TiCr5Ga2 (P-4m2) was studied in DFT (PBEsol) (remark: without LO-TO splitting), where its highest phonon wavenumber at q = 0 (without LO–TO splitting) equals 322 cm⁻¹. Within r2SCAN meta-GGA, Mg₂Zn₃Te₅ (No. 160) (remark: without LO-TO splitting) is found to have a highest phonon wavenumber at q = 0 (without LO–TO splitting) of 291 cm⁻¹. Zr₃S₄Te₂ (No. 164) (-0.5% (0001) biaxial strain) was studied in r2SCAN+rVV10 (remark: without LO-TO splitting), where its highest phonon wavenumber at q = 0 (without LO–TO splitting) equals 326 cm⁻¹. Within DFT (PBEsol), beta-Si₃N₄ (+1% (0001) biaxial strain) (remark: without LO-TO splitting) is found to have a highest phonon wavenumber at q = 0 (without LO–TO splitting) of 1023 cm⁻¹. When unstrained Si3N4 (beta, P63/m) is measured, the highest zone-centre phonon is 1045 cm⁻¹ (ceramic, 300 K, micro-Raman). Within r2SCAN meta-GGA, Mo₃WO₁₂ (No. 8) (under 4 GPa) (remark: without LO-TO splitting) is found to have a highest phonon wavenumber at q = 0 (without LO–TO splitting) of 1052 cm⁻¹. BaLiN (No. 107) was studied in DFT (PBEsol) (remark: without LO-TO splitting), where its highest phonon wavenumber at q = 0 (without LO–TO splitting) equals 618 cm⁻¹. AuPAs (P3m1) was studied in SevenNet-l3i5 (machine-learned potential) (remark: without LO-TO splitting), where its highest phonon wavenumber at q = 0 (without LO–TO splitting) equals 255 cm⁻¹. Within DFT (PBEsol), CaAl₂SnO₆ (No. 146) (remark: without LO-TO splitting) is found to have a highest phonon wavenumber at q = 0 (without LO–TO splitting) of 720 cm⁻¹. cubic VFeSb (ε_[001] = +1%, uniaxial) was studied in DFT (PBEsol) (remark: without LO-TO splitting), where its highest phonon wavenumber at q = 0 (without LO–TO splitting) equals 281 cm⁻¹. Within HISS+SOC, hexagonal perovskite BaNiO₃ (remark: without LO-TO splitting) is found to have a highest phonon wavenumber at q = 0 (without LO–TO splitting) of 701 cm⁻¹. Ti₄S₅Te₃ (No. 156) was studied in r2SCAN+D3(BJ) (remark: without LO-TO splitting), where its highest phonon wavenumber at q = 0 (without LO–TO splitting) equals 372 cm⁻¹. Within DFT (PBEsol), InScGe₂O₇ (No. 5) (remark: without LO-TO splitting) is found to have a highest phonon wavenumber at q = 0 (without LO–TO splitting) of 959 cm⁻¹. Within r2SCAN meta-GGA, RbKS₅ (No. 8) (constrained to the RbKSe₅ lattice) (remark: without LO-TO splitting) is found to have a highest phonon wavenumber at q = 0 (without LO–TO splitting) of 499 cm⁻¹. Within CAM-B3LYP, Sr2CrNbO6 (C2/m) (remark: not the ground state; without LO-TO splitting) is found to have a highest phonon wavenumber at q = 0 (without LO–TO splitting) of 870 cm⁻¹. Within EAM (force field), Ta₃Pt (No. 223) (remark: without LO-TO splitting) is found to have a highest phonon wavenumber at q = 0 (without LO–TO splitting) of 213 cm⁻¹. Within PET-MAD-S 1.6 (machine-learned potential), MgHg₄Se₂Te₃ (No. 119) (remark: without LO-TO splitting) is found to have a highest phonon wavenumber at q = 0 (without LO–TO splitting) of 272 cm⁻¹. Within EAM (force field), Ni4Ag (R-3m) (remark: without LO-TO splitting) is found to have a highest phonon wavenumber at q = 0 (without LO–TO splitting) of 291 cm⁻¹. Within PET-OMat-S (machine-learned potential), CuInSn (No. 186) (remark: without LO-TO splitting) is found to have a highest phonon wavenumber at q = 0 (without LO–TO splitting) of 154 cm⁻¹. Within PET-OMAD-S (machine-learned potential), Sn3NO4F3 (R3) (at 10 GPa) (remark: without LO-TO splitting) is found to have a highest phonon wavenumber at q = 0 (without LO–TO splitting) of 1320 cm⁻¹. Within AM05, B1 AlN (-1.2% (001) biaxial strain) (remark: without LO-TO splitting) is found to have a highest phonon wavenumber at q = 0 (without LO–TO splitting) of 517 cm⁻¹. Experiment gives AlN (F-43m) a highest zone-centre phonon of 646 cm⁻¹ (film, infrared spectroscopic ellipsometry). MgZn₂Se₂Te (No. 44) was studied in PET-OMat-S (machine-learned potential) (remark: without LO-TO splitting), where its highest phonon wavenumber at q = 0 (without LO–TO splitting) equals 268 cm⁻¹. Within PET-OMat-S (machine-learned potential), InB₄P₂Sb₃ (No. 160) (under 4 GPa) (remark: without LO-TO splitting) is found to have a highest phonon wavenumber at q = 0 (without LO–TO splitting) of 744 cm⁻¹. Within r2SCAN meta-GGA, NaNbS₃ (No. 148) (remark: without LO-TO splitting) is found to have a highest phonon wavenumber at q = 0 (without LO–TO splitting) of 414 cm⁻¹. Within SevenNet-0 (machine-learned potential), BaRuNiAs₂ (No. 119) (remark: doubtful: it relaxed to a cell whose proportions differ from the given one's by over 8%; without LO-TO splitting) is found to have a highest phonon wavenumber at q = 0 (without LO–TO splitting) of 214 cm⁻¹.